Calculated properties

Formula & Symmetry & System & Method & Remark & Result & expt. \\
\hline
Li2TaNbO6 & C2 & -2.25% biaxial strain in the (001) plane, other dimensions held & DFT (LDA) & - & calculated band gap 3.53 eV & - \\
AlAgCaLi & F-43m, #216 & - & DFT-PBE & - & DOS within ~0.2 eV of E$_F$ 0.576 states/eV per atom; Fermi velocity averaged over the Fermi surface 4.629 10⁵ m/s & - \\
HfWO4 & Pc & - & WC & - & calculated band gap 0.00 eV & - \\
Ge$_5$SiN$_8$ & F-43m, #216 & - & DFT (LDA) & - & calculated band gap 1.69 eV & - \\
WO3 & Cmcm & - & MACE-MPA-0 (machine-learned potential) & without LO-TO splitting & ω$_{max}$(Γ) 866 cm⁻¹ & - \\
Ti$_3$La$_4$O$_{12}$ & R-3, #148 & biaxially strained by -0.75% in the (0001) plane & DFT-PBEsol & - & strain perpendicular to the (0001) plane 0.627 % & - \\
InGa2Sb3 & Imm2 & +2% biaxial strain in the (001) plane & PBE+D3(BJ) & - & volume per atom 31.7 Å³ per atom & - \\
AgCuCoSn & F-43m & - & DFT-PBEsol & - & density 9.869 g cm⁻³; average distance from each atom to its closest neighbor 2.672 Å; lattice parameter a 6.170 Å; ⟨d⟩ from the Co site to its 8 NNs 2.672 Å & - \\
AuScSe2 & I41/amd & - & WC & - & DOS within ~0.2 eV of E$_F$ 0.257 states/eV per atom & - \\
In$_4$Te$_3$ (tetraindium tritelluride) & R-3m, #166 & - & optB88-vdW & - & E$_{form}$ -0.37 eV per atom & In4Te3 (Pnnm): formation enthalpy = -235.5 kJ/mol (powder, 298.15 K, bomb calorimetry of the reaction with Te to InTe) \\
Ga$_2$La & P6/mmm, #191 & - & DFT-PBEsol & - & lattice parameter a 4.296 Å; c-axis lattice parameter 4.366 Å; density 6.622 g cm⁻³; average distance from each atom to its closest neighbor 2.755 Å; shortest La–neighbor distance in the first coordination shell 3.304 Å; distance from lanthanum to the furthest atom in its first coordination sphere 3.304 Å & a = 4.32, c = 4.416 Å (AlB2 type) \\
TiSSe & - & sheet & DFT (LDA) & without LO-TO splitting & ω$_{max}$(Γ) 378 cm⁻¹ & - \\
rock-salt cadmium telluride & Fm-3m, #225 & - & DFT (r2SCAN) & - & D(E$_F$) 0.401 states/eV per atom; Fermi velocity averaged over the Fermi surface 4.609 10⁵ m/s & - \\
Cd4AsPCl2 & Pm & Pm order with 62% unlike pairs & DFT-PBEsol & - & volume per atom 26.3 Å³ per atom & - \\
rock-salt strontium telluride & Fm-3m, #225 & (001) plane strained biaxially by +3%, remaining dimensions unchanged & HSE06@PBE & - & calculated band gap 2.54 eV & unstrained SrTe (Fm-3m): smallest direct gap = 3.6 eV (optical spectroscopy) \\
WLa$_2$Se$_6$ & R-3, #148 & at a pressure of 1.5 GPa & DFT-PBE & - & calculated band gap 0.00 eV & - \\